First-principles data

Calculations on V6AlAs [Pm-3] with PBE yield a volume of 13.7 A^3/atom. With PET-OMat-S (machine-learned potential), we obtain for Ag₃Au [Cmmm] a volume of 17.8 A^3/atom. Calculations on Ni₃Pd₂ [C2/m] (in the ferromagnetic phase) with WC yield a volume of 12.2 A^3/atom. Calculations on SnC [P6₃mc] (+1.5% uniaxial strain parallel to [11̄00]) with PBEsol yield a volume of 16.0 A^3/atom. Calculations on BaAlSi [P-6m2] (-1% biaxial strain in the (0001) plane) with r²SCAN yield a volume of 27.4 A^3/atom. Calculations on CuZnS2 [P3m1] (+3% biaxial strain in the (0001) plane) with PBE yield a volume of 19.8 A^3/atom. With PET-OMat-S (machine-learned potential), we obtain for Al₂GaN₃ [P3m1] a volume of 11.0 A^3/atom. Calculations on HfWS₃Se [P3m1] with LDA yield a volume of 19.3 A^3/atom. Calculations on ordered GaP₀.₂₅As₀.₅Sb₀.₂₅ [Cm] with PET-OMat-S (machine-learned potential) yield a volume of 24.5 A^3/atom. Calculations on Ag₂S [Pn3̄m] with PET-MAD-S 1.6 (machine-learned potential) yield a volume of 26.6 A^3/atom. When Ag2S (P21/c) is measured, the volume is 18.95 Å³/atom (diffraction). With LDA, we obtain for wurtzite AlN [P63mc] a volume of 10.3 A^3/atom. Measurements on it find a volume of 10.43 Å³/atom (diffraction). With MACE-MPA-0+D3(BJ) (machine-learned potential), we obtain for SnTiCa₂O₆ [Fm3̄m] a volume of 12.4 A^3/atom. Calculations on SiO2 [P6422] with PBE yield a volume of 14.0 A^3/atom. Experiment gives it a volume of 13.23 Å³/atom (diffraction). With PBE, we obtain for ordered Al₀.₅Ga₀.₅As₀.₅P₀.₅ [Pmm2] (biaxially strained by +2.4% in the (010) plane) a volume of 23.0 A^3/atom. Calculations on SnPb₂S₂Se [P3m1] with revPBE yield a volume of 28.0 A^3/atom. Calculations on NbScH₂ [Pmmm] (+0.8% uniaxial strain parallel to [100]) with MACE-MPA-0 (machine-learned potential) yield a volume of 11.6 A^3/atom. With SevenNet-0 (machine-learned potential), we obtain for Ce₂S₂Te [P3̄m1] a volume of 28.9 A^3/atom. With PBEsol, we obtain for Si₆C₅Ge [Cm] a volume of 11.8 A^3/atom. With PBE, we obtain for ordered Ga₀.₅Al₀.₅Sb [Pmn2₁] a volume of 30.0 A^3/atom. With PW91, we obtain for fluorite-type CoSi₂ a volume of 12.9 A^3/atom. When it is measured, the volume is 12.87 Å³/atom (diffraction). Calculations on thortveitite-type Mg₂As₂O₇ (biaxially strained by -1% in the (001) plane) with PBEsol yield a volume of 11.9 A^3/atom. In the lab, unstrained Mg2As2O7 (C2/m) shows a volume of 11.77 Å³/atom (diffraction). Calculations on ScTaAl2 [Pmn21] with PET-OMat-S (machine-learned potential) yield a volume of 18.8 A^3/atom. Calculations on Ni₂Mn₉Lu₃ [Immm] with PBE yield a volume of 14.8 A^3/atom. With MACE-MPA-0 (machine-learned potential), we obtain for Cu₃NaOS [R3m] a volume of 18.8 A^3/atom. Calculations on Al₃PN₂ [Cmc2₁] (-3% uniaxial strain parallel to [001]) with PBE yield a volume of 13.0 A^3/atom. With EAM (force field), we obtain for AlNiAg₂ [P3m1] (under 2.5 GPa pressure) a volume of 15.3 A^3/atom. With SevenNet-l3i5 (machine-learned potential), we obtain for Ni₃PtGeSi₃ [Pm] (+1.5% uniaxial strain parallel to [001]) a volume of 13.3 A^3/atom. With LDA, we obtain for AlBNAs [R3m] (under 2 GPa pressure) a volume of 11.9 A^3/atom. With PET-MAD-S 1.6 (machine-learned potential), we obtain for InGaAsSb [Pmm2] (+3% biaxial strain in the (001) plane) a volume of 29.5 A^3/atom. With PBE, we obtain for RuH3 [R-3c] (at 12 GPa) a volume of 5.2 A^3/atom. With MACE-MPA-0 (machine-learned potential), we obtain for NiCoSi₂ [Pmc2₁] (under 9 GPa pressure) a volume of 11.3 A^3/atom. With PBEsol, we obtain for AlCuPt₂ [I4̄m2] a volume of 13.9 A^3/atom.